Simulation summary

Formula & Symmetry & System & Functional & Remark & Result & experiment \\
\hline
MgSnO3 & R32 & - & HSE06@PBE & - & calculated energy gap 3.8 eV & MgSnO3 (phase not stated): optical gap 3.38 eV (film, direct allowed, spray-deposited from 1:1 Mg:Sn solution, annealed at 500 C, Tauc plot) \\
orthorhombic InAlAsBi & Pmm2 & - & GGA-PBE & - & lowest optical phonon frequency at Γ (imaginary shown as negative) 39.13 cm⁻¹ & - \\
fluorite-type platinum dialuminide & Fm-3m & +2% biaxial strain in the (001) plane, other dimensions held & GGA-PBEsol & without LO-TO splitting & maximum zone-center phonon frequency (no LO-TO splitting) 288 cm⁻¹ & - \\
LaYAl2O6 & I-42m & -2.4% uniaxial strain along [100] & DFT-LDA & - & reciprocal of the direction-averaged inverse hole effective mass 0.956 m₀ & - \\
orthorhombic Be$_{2}$ZnBr$_{6}$ & C222 & - & r2SCAN meta-GGA & - & E$_{form}$ -1.1 eV atom⁻¹ & - \\
tetragonal In$_{2}$NP & P-4m2 & - & r2SCAN meta-GGA & - & B$_{0}$ 95 GPa & - \\
body-centered cubic gold & - & - & MACE-MPA-0 (machine-learned potential) & - & volume 18 Å³/atom & Au (Fm-3m): volume 16.96 Å³/atom (diffraction) \\
Ta2NbCN2 & Pm & - & GGA-PBEsol & - & volume 11 Å³/atom & - \\
rhombohedral RuAu$_{4}$ & R-3m & +1.5% biaxial strain in the (0001) plane & r2SCAN meta-GGA & - & magnetic moment per atom 0.3 Bohr magnetons per atom & - \\
trigonal HfSi$_{3}$C$_{4}$ & P3m1 & - & RPBE & - & calculated energy gap 0.9 eV & - \\
tetragonal MgRuSn$_{4}$ & I4/mcm & +2.4% biaxial strain in the (001) plane & PET-OMat-S (machine-learned potential) & - & volume 23 Å³/atom & unstrained MgRuSn4 (I4/mcm): volume 21.21 Å³/atom (diffraction) \\
monoclinic In$_{2}$AlGaAs$_{4}$ & Pm & +2.25% biaxial strain in the (010) plane & PET-OMat-S (machine-learned potential) & - & E$_{strain}$ 9.144 meV atom⁻¹; average of the two in-plane principal stresses (tension taken as positive) 2.400 GPa & - \\
rutile palladium dioxide & - & at 4 GPa & GGA-PBE & - & relative change in volume ΔV/V$_{0}$ -2.075 % & - \\
orthorhombic YScBN$_{3}$ & Imm2 & - & WC & doubtful: it includes the strain energy of another functional's geometry & E$_{form}$ -1.2 eV atom⁻¹ & - \\
cubic In$_{4}$As$_{3}$P & P-43m & - & PBE+D3 & - & calculated energy gap 0.0 eV & - \\
Mn2Se3 & R-3c & on the lattice of Mn2S3 & revTPSS & - & electronic DOS in a window of about ±0.2 eV centered on the Fermi energy 0.630 states/eV per atom; largest local magnetic moment (spin contribution) 1.701 Bohr magnetons & - \\
NiSi2 & Fm-3m & - & PET-MAD-S 1.6 (machine-learned potential) & - & lowest optical phonon frequency at Γ (imaginary shown as negative) 324.7 cm⁻¹ & - \\
monoclinic TiMo$_{3}$N$_{4}$ & P2/m & - & r2SCAN meta-GGA & - & E$_{form}$ -0.9 eV atom⁻¹ & - \\
trigonal PtIrAgCu & P3m1 & - & DFT-LDA & - & calculated energy gap 0.0 eV & - \\
orthorhombic LaPt$_{2}$GeSi & Pmm2 & +1.5% biaxial strain in the (100) plane & GGA-PBE & - & volume 20 Å³/atom & - \\
zinc-blende gallium phosphide & - & +1% biaxial strain in the (110) plane & GLLB-SC & doubtful & effective mass of electrons 0.32 m₀ & unstrained GaP (zincblende, F-43m): electron mass 0.35 m_e \\
tetragonal TaAl & P4/mmm & - & PET-OMat-S (machine-learned potential) & - & C44 99.17 GPa; polycrystalline Poisson's ratio ν (Hill average) 0.344; longitudinal sound velocity v$_{l}$ (polycrystalline) 4.668 km s⁻¹; transverse acoustic velocity v$_{T}$ in polycrystalline form 2.277 km s⁻¹; elastic Debye temperature θ$_{D}$ 297.4 K & - \\
K2TaVO6 & P4/mmm & - & r2SCAN meta-GGA & - & calculated smallest direct gap 0.909 eV & - \\
rhombohedral CdHgSTe & R3m & - & PBEsol+D3 & - & calculated energy gap 0.0 eV & - \\
CuBr & Fm-3m & - & GGA-PBEsol & - & ρ 6.465 g/cc; ⟨d$_{NN}$⟩ 2.641 Å; a-axis length 5.282 Å; mean distance d$_{avg}$ of the 6 nearest atoms from the Cu site 2.641 Å & CuBr (F-43m): density 5.05 g/cm³ \\
HfVSe$_{2}$Te$_{2}$ & - & sheet & DFT-LDA & doubtful & E$_{vac}$ − E$_{F}$ 5.1 eV & - \\
double perovskite Ba2ScNbO6 & Fm-3m & - & HSEsol & - & calculated energy gap 4.1 eV & - \\
Ta3WMo3 & R3m & - & EAM (force field) & - & arithmetic mean of the Voigt and Reuss shear moduli 99.08 GPa; Young's modulus (Voigt–Reuss–Hill average) 260.4 GPa; C11 372.6 GPa; C12 170.5 GPa; C13 160.3 GPa; C33 372.0 GPa & - \\
CoPd & P3m1 & +1.5% uniaxial strain along [1-100] & EAM (force field) & - & volume 13 Å³/atom & - \\
tetragonal copper aluminum oxide & I-42d & +1.6% biaxial strain in the (001) plane & GGA-PBE & - & calculated energy gap 0.0 eV & - \\
tetragonal Ba$_{2}$ZrSnO$_{6}$ & I4/mmm & on the lattice of Pb2ZrSnO6 & HSE06@PBE & - & calculated energy gap 6.3 eV & unstrained BaZr0.5Sn0.5O3 (alloy, Pm-3m): band gap 4.2 eV (UV-vis diffuse reflectance at room temperature) \\
WCrSb2 & P-6m2 & - & MACE-MPA-0 (machine-learned potential) & not the ground state; doubtful: it relaxed to a cell whose proportions differ from the given one's by over 8% & C44 94.82 GPa; polycrystalline Poisson's ratio ν (Hill average) 0.229; longitudinal sound velocity v$_{l}$ (polycrystalline) 3.769 km s⁻¹; transverse acoustic velocity v$_{T}$ in polycrystalline form 2.234 km s⁻¹; elastic Debye temperature θ$_{D}$ 271.9 K & - \\